First-principles data

tetragonal CaGa2Pd2 (I4/mmm) | r2SCAN | average net Bader charge per Ca atom: 1.44 e | average net Bader charge per Pd atom: -0.71 e | average net Bader charge per Ga atom: -0.01 e
Se (P3221) | r2SCAN+rVV10 | mean atomic volume: 28.2 Å³ per atom; vs expt.: Se (P21/c): volume 30.28 Å³/atom (diffraction)
Ca2IrPtZn (Imm2) | r2SCAN | intraband plasma frequency: 4.19 eV | rms Fermi velocity ⟨v_F²⟩^(1/2): 6.92 ×10⁵ m/s | ρ_0λ product: 20.6 ×10⁻¹⁶ Ω m² | lowest free-carrier plasma energy: 3.47 eV | highest plasma frequency ω_p in any direction: 4.74 eV | ρλ product along the best axis: 17.3 ×10⁻¹⁶ Ω m²
Sc4IrAg3 (P4/mmm) | r2SCAN | bandwidth of hyperbolic dispersion: 0.00 eV | average interband contribution to Im(ε) in the 800–2500 nm range: 15
tetragonal As2CaNi2 (I4/mmm) | r2SCAN | real dielectric function ε_1(633 nm): 0.69 | imaginary part of the dielectric function at 633 nm: 15
orthorhombic Hf2Pd5Pt (Pbam) | r2SCAN | L*: 82 | a*: -2 | CIELAB b* (+ yellow, − blue): -2 | C* value in CIELAB color space: 3
hexagonal Ge2PdSc3Zn3 (P-62m) | r2SCAN | germanium electric field gradient (V_zz): -6.73 ×10²¹ V/m² | asymmetry parameter η of the Ge EFG tensor: 0.00 | magnitude of the Ge quadrupole coupling constant: 31.9 MHz | highest pure quadrupole resonance frequency of germanium: 5.32 MHz
cubic AgCr4MgSe8 (F-43m) | r2SCAN | average net Bader charge per Ag atom: 0.35 e | average net Bader charge per Mg atom: 1.64 e | average net Bader charge per Cr atom: 1.27 e | average net Bader charge per Se atom: -0.88 e
C17H13AgClN3O4S (P-1) | HSE06 | calculated smallest valence-to-conduction band separation at the same k-point: 2.76 eV | bandgap calculated with spin–orbit coupling (SOC): 2.73 eV
orthorhombic LaO2ScTe (Cmcm) | r2SCAN shifted to the HSE06 gap | refractive index extrapolated to infinite wavelength: 2.60 | high-frequency dielectric constant: 6.78 | index of refraction at 589 nm: 2.87 | zero-frequency electronic birefringence Δn(0): 0.250 | refractive-index anisotropy at 589 nm: 0.391 | threshold energy for direct absorption of 1 per micrometer: 2.65 eV
orthorhombic Ga2HfTa3 (Fmm2) | r2SCAN | optical reflectivity R at 450 nm: 51 % | optical reflectivity R at 550 nm: 50 % | optical reflectivity R at 633 nm: 52 % | optical reflectivity R at 650 nm: 52 %
Zr4Ir7Ga6 (Im-3m) | r2SCAN | real dielectric function ε_1(633 nm): 19 | imaginary part of the dielectric function at 633 nm: 30